{"formula": "Hf2PbCaO6", "sg": "Imm2", "case": "neutral Vac_O center (site 1 of 3), 40-atom cell, from the pure elements", "xc": "DFT (PBEsol)", "formation energy [eV]": 5.99}
{"formula": "PrMn2Ge2", "sg": "I4/mmm", "experiment": "a = 4.123, c = 10.92 Å", "xc": "DFT (PBEsol)", "lattice constant a [Å]": 3.946, "lattice constant c [Å]": 10.60, "density [g/cm³]": 7.967, "mean distance to the nearest neighbour [Å]": 2.530, "shortest distance between two atoms [Å]": 2.393}
{"formula": "Hf5Ru6Sn", "sg": "Immm", "xc": "hybrid DFT (HSE06)", "density of states within about 0.4 eV of the Fermi level [states/eV per atom]": 0.062}
{"formula": "(11-20) Al3Zn2 surface", "sg": "P-3m1", "case": "9.8 Å film", "xc": "DFT (LDA)", "calculated band gap [eV]": 0.00}
{"formula": "ZnPt3Ca2", "sg": "R-3m", "case": "neutral Vac_Zn center, 24-atom cell, from the pure elements", "xc": "DFT (LDA)", "remark": "doubtful: it includes the strain energy of another functional's geometry", "formation energy [eV]": 2.25}
{"formula": "Pb4Se3Te", "sg": "Imm2", "case": "(100) surface, 12.4 Å film", "xc": "hybrid DFT (HSE06)", "electron affinity [eV]": 3.49}
{"formula": "Sb6STe8", "sg": "Cm", "xc": "r2SCAN+D3(BJ)", "volume [Å³ per atom]": 32.0}
{"formula": "ordered CdS0.75Te0.25", "sg": "Pm", "case": "In_Cd center (site 2 of 4), 1 in 16", "xc": "DFT (PBEsol)", "substitution energy [eV]": 0.77}
{"formula": "NbTa4TiC6", "sg": "Pmm2", "case": "Sn_Nb center, 1 in 4", "xc": "optB88-vdW", "remark": "doubtful: it includes the strain energy of another functional's geometry", "substitution energy [eV]": 6.39}
{"formula": "WV3", "sg": "P4/mmm", "xc": "r2SCAN+SOC", "density of states within about 0.4 eV of the Fermi level [states/eV per atom]": 1.300}
{"formula": "Sn4S6SeTe", "sg": "Cm", "xc": "AM05", "calculated widest gap near the Fermi level [eV]": 0.311, "calculated gap between filled and empty levels [eV]": 0.311}
{"formula": "MoZr2Hf2C5", "sg": "R3m", "xc": "HSE12", "density of states within about 0.4 eV of the Fermi level [states/eV per atom]": 0.144}
{"formula": "Al8Ni4RhCo", "sg": "P2/m", "xc": "DFT (PBEsol)", "volume [Å³ per atom]": 13.1}
{"formula": "MoHfO4", "sg": "Cmmm", "case": "neutral Vac_Mo center, 24-atom cell", "xc": "DFT (r2SCAN)", "remark": "doubtful: the average over energy may be far from the value at the Fermi level itself, and can even change the other way", "density of states within about 0.4 eV of the Fermi level [states/eV per atom]": 0.139, "spin polarisation near the Fermi level [%]": 65.66}
{"formula": "Sn6Au3Pd", "sg": "P3m1", "xc": "DFT (r2SCAN)", "lattice constant a [Å]": 4.539, "lattice constant c [Å]": 13.24, "density [g/cm³]": 9.910, "mean distance to the nearest neighbour [Å]": 2.804, "shortest distance between two atoms [Å]": 2.719}
{"formula": "MoMnP2", "sg": "P63/mmc", "xc": "DFT (PBEsol)", "density of states within about 0.4 eV of the Fermi level [states/eV per atom]": 0.534, "spin polarisation near the Fermi level [%]": -6.33, "largest spin moment on one atom [μB]": 1.486}